Simulation summary

Task: estimate the r²SCAN result for FeOsIrGe (space group F-43m, cubic).
Answer: computed band gap Eg 0.0 eV

Task: estimate the HSE06+D3 result for Cu2InAlTe4 (space group I-42m, tetragonal).
Answer: computed band gap Eg 1.3 eV

Q: What does DD-RSH-CAM with spin-orbit coupling give for ZnInAlSnN4 (space group Pc, monoclinic)?
A: The computed band gap Eg is 2.4 eV.

Q: What does DD-r2SCANH with spin-orbit coupling give for Bi2Sn2O7 (space group Cc)?
A: The computed band gap Eg is 4.0 eV.
When Bi2Sn2O7 (phase not stated) is measured, the optical gap is 2.75 eV (Tauc plot, hydrothermal powder, UV-vis diffuse reflectance).

Task: estimate the HSE06 result for Zn2InTaO6 (space group R3, rhombohedral).
Answer: computed band gap Eg 4.6 eV

Task: estimate the DD-r2SCANH with spin-orbit coupling result for SrMgCdP2 (space group P21/m, monoclinic).
Answer: computed band gap Eg 2.1 eV

Q: What does HSE06 give for MgAl2Te4 (space group R-3m, rhombohedral)?
A: The computed band gap Eg is 1.4 eV.

Q: What does DD-r2SCANH with spin-orbit coupling give for Bi2S3 (bismuth sulphide) (space group R-3m, rhombohedral)?
A: The computed band gap Eg is 0.9 eV.
In experiments on Bi2S3 (phase not stated), the band gap is 1.3 eV (direct, approximate).

Q: What does r2SCANh give for Y11MnGa20O48 (space group C2, monoclinic)?
A: The computed band gap Eg is 2.4 eV.

Task: estimate the r²SCAN result for PtTe2 (platinum ditelluride) (space group P21/c, monoclinic).
Answer: computed band gap Eg 1.1 eV
Experimentally, PtTe2 (1T monolayer, P-3m1) has a band gap of 0.51 eV (monolayer, film, scanning tunneling spectroscopy).

Task: estimate the HSE06 result for LiAgAu2Ti2O6 (space group Cmcm, orthorhombic).
Answer: computed band gap Eg 2.0 eV

Q: What does r2SCAN+U give for Mg5FeO6 (space group C2/m)?
A: The computed band gap Eg is 3.0 eV.